When chalcopyrite AgAlSe2 (space group I-42d) is calculated with PBE, the theoretical density is 4.811 g/cm^3, the average nearest-neighbour interatomic distance is 2.488 Å, the lattice parameter a is 6.028 Å, the unit-cell parameter c is 11.12 Å and the avg. distance from Ag to its 4 NNs is 2.676 Å. When AgAlSe2 (I-42d) is measured, the density is 5.07 g/cm³ (chalcopyrite, X-ray) and a = 5.968, c = 10.77 Å (chalcopyrite, 298 K).
We ran PBE on Co (cobalt) (space group Fm3̄m) and found that its theoretical density is 9.012 g/cm^3, its average nearest-neighbour interatomic distance is 2.486 Å, its lattice parameter a is 3.515 Å and its avg. distance from Co to its 12 NNs is 2.486 Å. In experiments on Co (Fm-3m), the density is 8.8 g/cm³ (fcc, 298 K) and a = 3.537 Å.
When MoS₂Se₂Ti (space group P3m1) (4 + 4 superlattice) is calculated with rev-vdW-DF2, the theoretical density is 5.134 g/cm^3, the average nearest-neighbour interatomic distance is 2.487 Å, the lattice parameter a is 3.308 Å, the unit-cell parameter c is 24.97 Å, the avg. distance from S to its 3 NNs is 2.439 Å and the avg. distance from Se to its 3 NNs is 2.536 Å.
When CoNiSi4 (space group P4/nmm) (2 + 2 superlattice) is calculated with PBEsol, the theoretical density is 5.026 g/cm^3, the average nearest-neighbour interatomic distance is 2.292 Å, the lattice parameter a is 3.764 Å, the unit-cell parameter c is 10.72 Å, the avg. distance from Ni to its 8 NNs is 2.323 Å and the avg. distance from Co to its 8 NNs is 2.298 Å.
When BaSrZrSnO6 (space group Pmmm) (1 + 1 superlattice) is calculated with PBE, the theoretical density is 6.053 g/cm^3, the average nearest-neighbour interatomic distance is 2.254 Å, the lattice parameter a is 4.194 Å, the b lattice parameter is 5.886 Å, the unit-cell parameter c is 5.900 Å and the avg. distance from Zr to its 6 NNs is 2.094 Å.
We ran PBEsol on AlAs₄Ga₂In (space group P4̄m2) (2 + 2 superlattice) and found that its theoretical density is 5.013 g/cm^3, its average nearest-neighbour interatomic distance is 2.483 Å, its lattice parameter a is 4.081 Å, its unit-cell parameter c is 23.11 Å, its avg. distance from In to its 4 NNs is 2.602 Å and its avg. distance from Al to its 4 NNs is 2.469 Å.
We ran PBEsol on HfTiPdZn (space group P4mm) (3 + 3 superlattice) and found that its theoretical density is 10.15 g/cm^3, its average nearest-neighbour interatomic distance is 2.754 Å, its lattice parameter a is 3.272 Å, its unit-cell parameter c is 18.24 Å, its avg. distance from Ti to its 14 NNs is 2.901 Å and its avg. distance from Hf to its 14 NNs is 3.003 Å.
When Al6SnAu (space group P4/nmm) (2 + 2 superlattice) is calculated with r2SCAN, the theoretical density is 5.697 g/cm^3, the average nearest-neighbour interatomic distance is 2.844 Å, the lattice parameter a is 4.110 Å, the unit-cell parameter c is 16.49 Å, the avg. distance from Sn to its 12 NNs is 2.968 Å and the avg. distance from Au to its 12 NNs is 2.852 Å.